Computed values

formula & space group & case & functional & result & experimental value \\
\hline
ZrSnAs2I2 & P2/m & +3% biaxial strain in the (100) plane & PBE+D3(BJ) & unit-cell edge length a 6.338 Å; length of lattice vector b 4.017 Å; unit cell dimension c 7.101 Å; theoretical density 5.638 g/cc; average nearest-neighbour interatomic distance 2.785 Å; distance from zirconium to the closest atom in its first coordination shell 2.701 Å & - \\
BN$_2$Sb & C2/m & -1.2% (100) biaxial strain & rVV10 & unit-cell edge length a 16.19 Å; length of lattice vector b 2.820 Å; unit cell dimension c 4.939 Å; theoretical density 4.800 g/cc; average nearest-neighbour interatomic distance 1.618 Å; distance from antimony to the closest atom in its first coordination shell 2.023 Å & - \\
Ba3ZrSn2O9 & P4/mmm & +1% uniaxial strain along [001] & PBEsol & unit-cell edge length a 4.153 Å; unit cell dimension c 12.54 Å; theoretical density 6.794 g/cc; average nearest-neighbour interatomic distance 2.247 Å; distance from tin to the closest atom in its first coordination shell 2.075 Å; longest Sn bond length in the first coordination shell 2.081 Å & - \\
O$_{19}$P$_5$RbV$_3$ & P1 & - & PBE+U & unit-cell edge length a 6.364 Å; length of lattice vector b 8.496 Å; unit cell dimension c 8.508 Å & - \\
O$_6$RuSr$_2$Zr & P4/mmm & at a pressure of 8 GPa & PBE & unit-cell edge length a 4.009 Å; unit cell dimension c 8.032 Å; theoretical density 5.963 g/cc; average nearest-neighbour interatomic distance 2.147 Å; distance from zirconium to the closest atom in its first coordination shell 2.004 Å; longest Zr bond length in the first coordination shell 2.058 Å & - \\
FeKSe$_2$ & C2/c & - & r2SCAN & unit-cell edge length a 7.359 Å; length of lattice vector b 11.78 Å; unit cell dimension c 5.665 Å; theoretical density 3.734 g/cc; average nearest-neighbour interatomic distance 2.624 Å; conventional unit cell angle β 113.6 deg & - \\
HT-clinoenstatite magnesium metasilicate & - & - & PBE & unit-cell edge length a 10.19 Å; length of lattice vector b 8.854 Å; unit cell dimension c 5.374 Å; theoretical density 2.982 g/cc; average nearest-neighbour interatomic distance 1.711 Å; conventional unit cell angle β 112.7 deg & MgSiO3 (enstatite, orthorhombic, Pbca): density = 3.21 g/cm³ \\
GeS$_3$Sn$_4$Te$_2$ & R3m & - & PBE & unit-cell edge length a 4.226 Å; unit cell dimension c 52.68 Å; theoretical density 5.495 g/cc; average nearest-neighbour interatomic distance 2.897 Å; distance from sulfur to the closest atom in its first coordination shell 2.727 Å; longest S bond length in the first coordination shell 3.075 Å & - \\
Au$_2$EuSn & Fm$\bar{3}$m & - & PBEsol & unit-cell edge length a 7.030 Å; theoretical density 12.71 g/cc; average nearest-neighbour interatomic distance 3.044 Å; distance from europium to the closest atom in its first coordination shell 3.044 Å; longest Eu bond length in the first coordination shell 3.044 Å & - \\
GeMoO$_6$Sr & P312 & - & PBE & unit-cell edge length a 5.151 Å; unit cell dimension c 5.405 Å; theoretical density 4.709 g/cc; average nearest-neighbour interatomic distance 1.996 Å & - \\
AlAs$_4$Ga$_3$ & P3m1 & +1.5% (0001) biaxial strain & PBEsol & unit-cell edge length a 4.072 Å; unit cell dimension c 26.24 Å; theoretical density 4.724 g/cc; average nearest-neighbour interatomic distance 2.475 Å; distance from aluminum to the closest atom in its first coordination shell 2.472 Å; longest Al bond length in the first coordination shell 2.482 Å & - \\
Hg$_3$STe$_5$Zn$_3$ & P3m1 & - & r2SCAN & unit-cell edge length a 4.393 Å; unit cell dimension c 21.84 Å; theoretical density 6.680 g/cc; average nearest-neighbour interatomic distance 2.654 Å & - \\
CHf$_3$N$_3$Ti & P4mm & +1% (110) biaxial strain & r2SCAN & unit-cell edge length a 3.189 Å; unit cell dimension c 9.055 Å; theoretical density 11.50 g/cc; average nearest-neighbour interatomic distance 2.189 Å; distance from carbon to the closest atom in its first coordination shell 2.172 Å; longest C bond length in the first coordination shell 2.272 Å & - \\
AlO$_8$ScTa$_2$ & P2 & - & PBEsol & unit-cell edge length a 4.655 Å; length of lattice vector b 5.585 Å; unit cell dimension c 4.998 Å; theoretical density 7.179 g/cc; average nearest-neighbour interatomic distance 1.929 Å; conventional unit cell angle β 90.06 deg & - \\
TaW & P2/m & - & r2SCAN & unit-cell edge length a 2.814 Å; length of lattice vector b 4.565 Å; unit cell dimension c 10.50 Å; theoretical density 18.02 g/cc; average nearest-neighbour interatomic distance 2.750 Å; conventional unit cell angle β 94.60 deg & - \\
PtTe & R$\bar{3}$m & - & rev-vdW-DF2 & unit-cell edge length a 3.986 Å; unit cell dimension c 20.22 Å; theoretical density 11.56 g/cc; average nearest-neighbour interatomic distance 2.621 Å; distance from tellurium to the closest atom in its first coordination shell 2.621 Å; longest Te bond length in the first coordination shell 2.621 Å & a = 3.961, c = 19.815 Å (ZrCl-type rhombohedral, 200 K, hexagonal setting, single crystal x-ray diffraction) \\
ZrSnO4 & C2 & +1.5% biaxial strain in the (001) plane & r2SCAN & unit-cell edge length a 10.67 Å; length of lattice vector b 5.816 Å; unit cell dimension c 9.846 Å; theoretical density 2.982 g/cc; average nearest-neighbour interatomic distance 1.945 Å; distance from zirconium to the closest atom in its first coordination shell 1.953 Å & - \\
wurtzite ZnSe & P63mc & - & PBEsol & unit-cell edge length a 3.980 Å; unit cell dimension c 6.540 Å; theoretical density 5.345 g/cc; average nearest-neighbour interatomic distance 2.441 Å; distance from zinc to the closest atom in its first coordination shell 2.441 Å; longest Zn bond length in the first coordination shell 2.446 Å & a = 4.003, c = 6.54 Å (wurtzite), density = 5.266 g/cm³ (wurtzite) \\
Ga2NAs & P3m1 & - & PBE & unit-cell edge length a 3.630 Å; unit cell dimension c 6.098 Å; theoretical density 5.450 g/cc; average nearest-neighbour interatomic distance 2.118 Å; distance from gallium to the closest atom in its first coordination shell 1.971 Å; longest Ga bond length in the first coordination shell 2.159 Å & - \\
Li$_2$NbO$_6$Sb & R$\bar{3}$ & - & PBEsol & unit-cell edge length a 5.148 Å; unit cell dimension c 13.73 Å; theoretical density 5.130 g/cc; average nearest-neighbour interatomic distance 1.969 Å; distance from niobium to the closest atom in its first coordination shell 1.978 Å; longest Nb bond length in the first coordination shell 1.978 Å & - \\
GaAlBi2 & P3m1 & - & PBE & unit-cell edge length a 4.543 Å; unit cell dimension c 7.471 Å; theoretical density 6.399 g/cc; average nearest-neighbour interatomic distance 2.785 Å & - \\
AlIn$_3$N$_4$ & R3m & +1.6% (0001) biaxial strain & PBE & unit-cell edge length a 3.508 Å; unit cell dimension c 33.83 Å; theoretical density 5.906 g/cc; average nearest-neighbour interatomic distance 2.086 Å; distance from aluminum to the closest atom in its first coordination shell 1.878 Å; longest Al bond length in the first coordination shell 2.090 Å & - \\
CN$_3$Ti$_4$ & C2/m & +1.6% strain applied along the [100] axis & PBEsol & unit-cell edge length a 10.08 Å; length of lattice vector b 2.975 Å; unit cell dimension c 5.160 Å; theoretical density 5.354 g/cc; average nearest-neighbour interatomic distance 2.109 Å; distance from carbon to the closest atom in its first coordination shell 2.101 Å & - \\
As$_2$Ga$_3$In$_3$N$_4$ & Cm & +2% (001) biaxial strain & PBEsol & unit-cell edge length a 13.72 Å; length of lattice vector b 3.608 Å; unit cell dimension c 8.602 Å; theoretical density 6.158 g/cc; average nearest-neighbour interatomic distance 2.108 Å; distance from gallium to the closest atom in its first coordination shell 1.931 Å & - \\